Computed values

WC-type MoP; PET-OMat-S (machine-learned potential); bulk modulus: 209 GPa [lab value: bulk modulus = 213 GPa (WC-type hexagonal, powder, 300 K, high-pressure synchrotron XRD)]
B2 YZn [No. 221]; LDA; bulk modulus: 74 GPa [lab value: bulk modulus = 62 GPa]